Computed values

Crystal; Symmetry; Case; observed; Functional; Remark; Result
Co2FeSe4; C2/m, monoclinic; -; -; r2SCAN; -; volume 17 Å3/atom
MgBe2Se3; Cc, monoclinic; -; -; strained cells' levels (r²SCAN, without spin-orbit coupling); -; CBM deformation potential E_def 1.7 eV
BaMg2O3; Cmc21, orthorhombic; -; -; DD-r²SCANH with spin-orbit coupling; -; computed VBM–CBM gap 6.6 eV
M-gadolinium niobate; -; -; -; HSE06; -; "Λ50 at 300 K (phonon BTE, HSE06) 16.4 nm; fractional four-phonon scattering rate Γ4/Γ_tot of heat-carrying phonons at 300 K from the HSE06 Boltzmann transport equation (BTE) 9.6 %; fraction of bulk lattice thermal conductivity retained at a grain size of 50 nm at 300 K (HSE06) 69.3 %"
Mg2Te3O8; C2/c; -; -; strained cells' stresses (r²SCAN); -; longitudinal elastic constant cl (input to AMSET) 97 GPa
cadmium metagermanate ilmenite; -; -; -; HSE06; -; computed Eg^dir 3.52 eV
Ca5Al2Sb6; Pbam, orthorhombic; -; thermal conductivity = 1.5 W/(m K) (polycrystal, 305 K, less the electrons' part); Boltzmann equation in r²SCAN+rVV10; -; "proportion of κL due to wave-like phonon tunnelling at 300 K (Boltzmann equation, r2SCAN) 7.86 %; anisotropy factor κ_lat(max)/κ_lat(min) at T = 300 K from the BTE with the r2SCAN meta-GGA 1.89; 300 K lattice thermal conductivity (LTC) in the lowest-κ direction from r2SCAN Boltzmann transport calculations 1.48 W/m·K; r2SCAN BTE mode-averaged phonon linewidth normalized by frequency at 300 K 1.64 %; average κ_lat (r2SCAN+vdW, 300 K) 1.94 W/m·K"
chalcopyrite ZnGeP2; I-42d; temperature: 300, grain: 20; thermal conductivity = 36 W/(m K) (chalcopyrite, single crystal, along c); HSE06; -; c-axis lattice thermal conductivity at 300 K from the Boltzmann transport equation with HSE06 42.05 W/m·K
Sc3CuAl3Ge2; P-62m; -; -; r2SCAN; -; "G 67 GPa; Young's modulus of elasticity 165 GPa"
Nb9O21(AsO4); C2; -; -; r2SCAN; -; compression modulus 163 GPa
(110)-oriented chalcopyrite InGaP2 surface; I-42d, tetragonal; -; -; r2SCAN; -; IP 5.5 eV
LiNd4AgO8; Cmmm, orthorhombic; -; -; r2SCAN; -; formation energy -2.9 eV/atom
ilmenite-type zinc metatitanate; -; -; -; HSE06+D3; -; net magnetic moment μ 0.0 Bohr magnetons per atom
Al5As3S3; Cm, monoclinic; start: r²SCAN, carriers: holes; -; G0W0@r²SCAN, with spin-orbit coupling where it matters, averaged at 300 K, over all directions; -; avg. mh* at the G0W0 level 0.472 m_0
BaIn2Ge2; P-3m1, trigonal; -; -; Meep, on r²SCAN; -; "193 nm extinction ratio as a wire-grid polarizer 6.8 dB; transmission of the wire grid at 193 nm 26 %"
CaPd2Si; Pnma, orthorhombic; -; -; r2SCAN; -; formation energy -0.8 eV/atom
Zn2Ga2O5; R3m, rhombohedral; -; -; r2SCAN; -; volume 11 Å3/atom
Rb6AlSb3; P21/m; -; -; Boltzmann equation in r²SCAN; -; "proportion of κL due to wave-like phonon tunnelling at 300 K (Boltzmann equation, r2SCAN) 42.23 %; anisotropy factor κ_lat(max)/κ_lat(min) at T = 300 K from the BTE with the r2SCAN meta-GGA 1.32; 300 K lattice thermal conductivity (LTC) in the lowest-κ direction from r2SCAN Boltzmann transport calculations 0.27 W/m·K; r2SCAN BTE mode-averaged phonon linewidth normalized by frequency at 300 K 5.30 %; r2SCAN direction-averaged lattice thermal conductivity κL at 300 K 0.30 W/m·K"
Sb2TeSe2; R-3m, rhombohedral; wavelength: 780, thickness: 2500, diameter: 30, bias: 5, gap: HSE06, bands: semilocal, permittivity: 80; -; AMSET (on r²SCAN's bands); with an input set by hand; "electron drift mobility in the photodiode 295.9 cm2/V·s; hole mobility in the photodiode 128.6 cm2/V·s"
BaCaTi2O6; Amm2, orthorhombic; -; -; r2SCAN; or more; largest principal effective mass of holes 50 m_0
La2CdIn5; P4/mmm, tetragonal; -; -; r²SCAN+rVV10; -; "volumetric mass density 7.59 g cm⁻³; energy above the convex hull of competing phases 22 meV atom⁻¹; energy of cohesion 3.44 eV/atom; density of states at the Fermi energy 0.48 per eV per atom"
Zr3SnO8; P-43m, cubic; -; -; r2SCAN; -; formation energy -3.2 eV/atom
Cu2ZnIn2S5; C2221, orthorhombic; -; -; r2SCAN; -; volume 21 Å3/atom
AgCuHgSiS4; I-4, tetragonal; temperature: 300; -; r²SCAN+rVV10; -; lattice thermal conductivity along the c axis at 300 K (BTE, r2SCAN) 0.42 W/m·K